Computed values

W3Au (Fm-3m); GGA-PBEsol; computed energy gap: 0.00 eV
A15 Nb₃Ge, substitutional Sc impurity at the Ge site, 6.25% Sc-doped; GGA-PBEsol; electronic density of states near the Fermi level (within about 0.4 eV): 1.041 states/eV per atom
Co2ZnSi, (110) film, about 11 Å thick (on the ordered crystal's own axes), with Ni for the outermost Co; HSEsol (remark: doubtful); maximum atom-resolved spin moment: 1.248 Bohr magnetons
Ga₂AlN₂As (P3m1, No. 156), substitutional Si impurity at the Al site (3-fold site), sublattice concentration 1/6; GGA-PBEsol; electronic density of states near the Fermi level (within about 0.4 eV): 0.222 states/eV per atom
LaO₂ (Amm2, No. 38), (010) slab, film thickness 3.7 Å; r2SCAN meta-GGA; nearest-neighbor distance averaged over all atoms: 1.987 angstrom; film thickness measured between the outermost atomic centers: 3.172 angstrom; min. internuclear distance: 1.475 angstrom
Ta3W3Si2Ge (P-62m); PET-OMat-S (machine-learned potential); θ_D from the mean sound velocity: 363.3 K
CoPt₂Ni₃ (P-3m1, No. 164), (10-10) slab, film thickness 9.1 Å; r²SCAN+rVV10; electronic density of states near the Fermi level (within about 0.2 eV): 0.920 states/eV per atom; degree of spin polarisation around E_F: -59.87 %; maximum atom-resolved spin moment: 2.214 Bohr magnetons
CuSiAsS (R3m), (11-20) surface, 7.5 Å film; HISS; computed energy gap: 1.52 eV
ScZr₉In₂ (P4/mmm, No. 123), substitutional Cd impurity at the In site, sublattice concentration 1/8; OFR2; electronic density of states near the Fermi level (within about 0.4 eV): 1.113 states/eV per atom
Sc2GaAl2N5 (R-3m), neutral Sc-on-Al antisite, 40-atom cell, from the pure elements; PET-OMAD-S+D3(BJ) (machine-learned potential); formation energy: -1.23 eV
Ir2CoZn, (110) film, about 8 Å thick; r2SCAN meta-GGA (remark: doubtful); E_vac − E_F: 4.99 eV
Ag₂GeTe₃ (Cm, No. 8), neutral Te-on-Ge antisite, 30-atom cell, μ_i = μ_i(pure element); MS-PBEl (remark: doubtful: it includes the strain energy of another functional's geometry); formation energy: 0.91 eV
molybdite (MoO₃), substitutional vanadium impurity at the Mo site, 12.5% V-doped; HSE06 hybrid DFT (remark: doubtful: the run may have ended in a false, metastable or unconverged electronic or spin state); computed widest gap in the density of states around E_F: 0.693 eV; computed HOMO-LUMO energy gap ΔE_HL: 0.000 eV; net μ_spin per cell: 0.500 Bohr magnetons; maximum atom-resolved spin moment: 0.473 Bohr magnetons; vs measured: undoped MoO3 (Pnma): band gap = 2.9 eV
RaMg₂S₃ (Immm, No. 71); HSE06 hybrid DFT; computed minimum direct band gap: 3.685 eV
Ba₂MnZn₂As₂O₂ (I4/mmm, No. 139), neutral As-site vacancy, 36-atom supercell; DFT-LDA (remark: doubtful); degree of spin polarisation around E_F: -40.32 %
Ni₄CuSn (C2/m, No. 12); MACE-MPA-0 (machine-learned potential); lowest ω_opt(Γ) (< 0 if imaginary): 116.7 cm^-1
Hf2ZrS4Te2 (C2/m), sheet, 2 layers; HSE12s+SOC; conduction band minimum below the vacuum level: 4.92 eV
NaYTl₂Cl₆ (R-3, No. 148), (11-20) slab, film thickness 3.8 Å; HSE06 hybrid DFT; computed minimum direct band gap: 4.046 eV
ZrPd₂Al₅ (I4/mmm, No. 139), (100) slab, film thickness 10.2 Å; MACE-MPA-0 (machine-learned potential); E_surf: 1.53 J m⁻²
Y₂IrSi₂, (100) film, approximately 13 Å thick, indexed in the ordered unit cell, with La on the outermost Y sites; r2SCAN meta-GGA; E_vac − E_F: 2.81 eV
B1 PuSb; DFT-LDA; net magnetization: 2.50 μB/atom; vs measured: saturation moment per atom = 0.335 μB (magnetization along the easy [100] axis)
RhCo (P-3m1), (11-20) surface, 7.8 Å film; HSE06 hybrid DFT (remark: doubtful: it includes the strain energy of another functional's geometry); E_surf: 2.07 J m⁻²
TiMo₂S₆ (Cm, No. 8); r²SCAN+D3(BJ) (remark: doubtful: the gap is so narrow that the bands may be crossed or inverted); computed minimum direct band gap: 0.232 eV
SrZnCl₄ (I4₁/a, No. 88), (001) slab, film thickness 7.1 Å; HSE06 hybrid DFT; nearest-neighbor distance averaged over all atoms: 2.399 angstrom; film thickness measured between the outermost atomic centers: 6.070 angstrom; min. internuclear distance: 2.273 angstrom